Computed values

ordered MoS1.5Se0.5 [P3m1, #156]
functional: PBE+D3(BJ)
formation energy: -0.9 eV/atom

orthorhombic GeS [Pnma, #62]
functional: PET-OMAD-S (machine-learned potential)
remark: doubtful: it includes the strain energy of another functional's geometry
formation energy: -0.3 eV/atom
experiment: formation enthalpy = -0.358 eV/atom (298 K)

Zr3HfSi2Ge2 [Pm, #6]
functional: PBEsol
formation energy: -0.9 eV/atom

Si7C4Ge3 [R3m]
functional: LDA
formation energy: 0.2 eV/atom

NbScC2 [R-3m, #166]
functional: PET-OMat-S (machine-learned potential)
formation energy: -0.6 eV/atom

Sn2Co2Rh3P [Pbam, #55]
functional: PBE
formation energy: -0.3 eV/atom

Na4Br3Cl [Pm-3m]
functional: PET-MAD-S 1.6 (machine-learned potential)
formation energy: -1.9 eV/atom

Pt2Ni6GeSi3 [Pm]
functional: PBEsol
formation energy: -0.5 eV/atom

MoAl [Cmmm, #65]
functional: PBEsol
remark: doubtful: it includes the strain energy of another functional's geometry
formation energy: -0.1 eV/atom

NiPdPtMn [Pmmm, #47]
functional: LDA
remark: doubtful: it includes the strain energy of another functional's geometry
formation energy: -0.1 eV/atom

NiIrMn6N2 [P4/mmm, #123]
functional: r2SCAN
formation energy: 0.1 eV/atom

ZnLiN [P-43m, #215]
functional: SCAN
remark: doubtful: it includes the strain energy of another functional's geometry
formation energy: -0.4 eV/atom
experiment: ZnLiN (F-43m): formation enthalpy = -137 kJ/mol, or -0.475 eV/atom (powder, high-temperature oxide melt drop solution calorimetry)

Mo3P [I-42m, #121]
functional: LAK
remark: doubtful: it includes the strain energy of another functional's geometry
formation energy: -0.3 eV/atom

Sn2LaKO6 [I-42m, #121]
functional: PBEsol+D3
formation energy: -2.2 eV/atom

Sc3B5N8 [P3m1]
functional: r²SCAN+D3(BJ)+SOC
remark: doubtful: it includes the strain energy of another functional's geometry
formation energy: -0.5 eV/atom

ordered InSb0.5P0.5 [P-4m2, #115]
functional: PET-OMAD-S (machine-learned potential)
formation energy: -0.1 eV/atom

Zr4GeO10 [R-3m, #166]
functional: PBE
remark: doubtful: it includes the strain energy of another functional's geometry
formation energy: -2.8 eV/atom

Co2IrTa [P4/mmm, #123]
functional: MACE-MPA-0 (machine-learned potential)
formation energy: -0.4 eV/atom

Pt2SSe3 [P-1]
functional: r²SCAN+rVV10
remark: doubtful: it includes the strain energy of another functional's geometry
formation energy: -0.4 eV/atom

Ta2Nb4C3 [C2/m, #12]
functional: r2SCAN
formation energy: -0.7 eV/atom

Mo3VS6Se2 [Pm, #6]
functional: optB86b-vdW
remark: doubtful: it includes the strain energy of another functional's geometry
formation energy: -1.0 eV/atom

Ti2AlC MAX phase [P63/mmc]
functional: PBE
formation energy: -0.7 eV/atom

In3PAsSb [P3m1, #156]
functional: MS2
remark: doubtful: it includes the strain energy of another functional's geometry
formation energy: -0.1 eV/atom

ScNbN2I2 [P-6m2]
functional: PBE+D3(BJ)
formation energy: -0.6 eV/atom

GaAlAg2Se4 [I-4, #82]
functional: PBEsol+D3(BJ)
formation energy: -0.4 eV/atom

ZnSiO3 ilmenite
functional: PBEsol+D3(BJ)
formation energy: -2.5 eV/atom
experiment: ZnSiO3 (phase not stated): formation enthalpy = -1263 kJ/mol (298 K)

ordered SnS1.25Se0.75 [Pm, #6]
functional: PBE+D3(BJ)
formation energy: -0.5 eV/atom

InI [Fm-3m, #225]
functional: PBE
formation energy: -0.6 eV/atom
experiment: InI (Cmcm): formation enthalpy = -116.3 kJ/mol (298 K)

rock-salt InSb [Fm-3m]
functional: PBEsol
formation energy: 0.0 eV/atom
experiment: InSb (F-43m): formation enthalpy = -30.5 kJ/mol

Ni3CoTiSi10 [R3m, #160]
functional: vdW-DF
remark: doubtful: it includes the strain energy of another functional's geometry
formation energy: -0.1 eV/atom

InMn2Y2 [P4/mbm, #127]
functional: PBE
formation energy: -0.1 eV/atom

NiCr3MoZr9 [P63/mmc, #194]
functional: PBE
formation energy: 0.0 eV/atom